With PBEsol+DMFT, we obtain for a (001)-oriented orthorhombic ZrCoSi surface in Pnma (14.1 Å slab) a largest lasting moment of a d shell in the paramagnet of 0.282 μB, a largest instantaneous moment of a d shell of 1.419 μB and a mass enhancement of the quasiparticles of 1.239.
With AM05, we obtain for a neutral S-on-P antisite in KNa2PO3S in Cm (32-atom cell, from the pure elements) (remark: doubtful: it includes the strain energy of another functional's geometry) a formation energy of 4.7 eV.
Calculations on a (110)-oriented chalcopyrite GaAlAs2 surface in I-42d (10.0 Å slab) with GGA-PBEsol yield a calculated band gap of 0.7 eV.
Calculations on monoclinic Sc4N2Se3 in C2/m with r²SCAN (remark: doubtful) yield a hole mass (harmonic mean over directions) of 0.708 m_e.
With HSE, we obtain for a film, in (100) orientation, of CsRbCaCl4 (around 8 angstroms thick, outermost calcium swapped out for strontium) a calculated band gap of 5.7 eV.
Calculations on orthorhombic Ba2Cu3O5 in Immm with GGA-PBEsol (remark: without LO-TO splitting) yield a highest zone-center phonon of 524 cm⁻¹.
Calculations on Ta2W4GaB7 in C2 with r²SCAN yield a density of states within about 0.4 eV of the Fermi level of 0.315 states/eV per atom.
With r²SCAN, we obtain for a (100)-oriented tetragonal GdScGe surface in I4/mmm (4.2 Å slab) a work function of 3.2 eV.
Calculations on a (110)-oriented tetragonal Ir3Rh2 surface in I4/mmm (5.7 Å slab) with vdW-DF (remark: doubtful: it includes the strain energy of another functional's geometry) yield a surface energy of 2.6 J/m².
Calculations on the Va_La⁰ defect (next to 4 La and 12 Pd) in monoclinic La3Pd8Cu in Cm (36-atom cell, μ_i = μ_i(pure element)) with HSE (remark: doubtful: it includes the strain energy of another functional's geometry) yield a formation energy of 2.5 eV.
With r²SCAN, we obtain for a neutral In-on-Sc antisite in ScInN2 in P-4m2 (32-atom cell) a mean outward shift of the defect site's first shell of neighbours of 0.060 Å and a largest shift of a host atom of 0.062 Å.
With BEEF-vdW, we obtain for orthorhombic SrCa3Ag4 in Pmm2 a density of states within about 0.4 eV of the Fermi level of 0.570 states/eV per atom.
With GGA-PBEsol, we obtain for tetragonal hafnium titanate in I41md a bulk modulus of 220 GPa. Experimentally, HfTiO4 (columbite-type (alpha-PbO2), disordered cations, Pbcn) has a bulk modulus of 147 GPa (ceramic, 300 K, high-pressure x-ray diffraction).
Calculations on tetragonal Y2ScAu2 in P4/mbm with HSE12 yield a density of states within about 0.2 eV of the Fermi level of 0.995 states/eV per atom.
Calculations on the (100) surface of Ca2Ir2Ga in Immm (8.0 Å film) with GGA-PBEsol yield a surface energy of 1.3 J/m².
With r²SCAN, we obtain for the Co_Pt⁰ defect (site 2 of 5) in tetragonal MoCoPt14 in P4/mmm (32-site supercell) a density of states within about 0.4 eV of the Fermi level of 1.014 states/eV per atom, a spin polarisation near the Fermi level of -4.65 %, a net spin moment of the cell of 10.52 μB and a largest spin moment on one atom of 2.348 μB.
Calculations on a (11-20)-oriented trigonal Nb2W3Mo4 surface in P-3m1 (8.9 Å slab) with vdW-DF3-opt2 yield a work function of 4.8 eV.
With HSE, we obtain for Se substituting for P (next to 2 Cu and 2 Si) in CuSi2P3 in Cm (1 in 15) a calculated widest gap near the Fermi level of 0.321 eV and a calculated gap between filled and empty levels of 0.000 eV.
Calculations on CeAu4Zn2 in I4/mmm with LDA yield a density of states within about 0.4 eV of the Fermi level of 1.544 states/eV per atom, a spin polarisation near the Fermi level of 32.95 % and a largest spin moment on one atom of 0.439 μB.
With HSE, we obtain for the W_Zr defect in tetragonal ZrTi4Co in P4/mmm (1 in every 4 substituted) (remark: doubtful) a substitution energy of 0.7 eV.
Calculations on a neutral Se-on-Ag antisite in CsAgAu2Se2 in C2/m (36-atom cell, from the pure elements) with PET-OMat-S+D3(BJ) (machine-learned potential) (remark: doubtful: it relaxed to a cell whose proportions differ from the given one's by over 8%) yield a formation energy of 0.7 eV.
Calculations on a (10-10)-oriented trigonal Cr2Al surface in P-3m1 (14.1 Å slab) with HSE yield a work function of 3.9 eV.
Calculations on Cr substituting for Mn in Sc2MnTiO6 in R3 (1 in 4) with PBEsol+DMFT yield a largest lasting moment of a d shell in the paramagnet of 4.784 μB and a largest instantaneous moment of a d shell of 4.806 μB.
Calculations on Fe substituting for Si in La2SiO5 in P21/c (1 in 4) with GGA-PBEsol yield a substitution energy of 5.8 eV.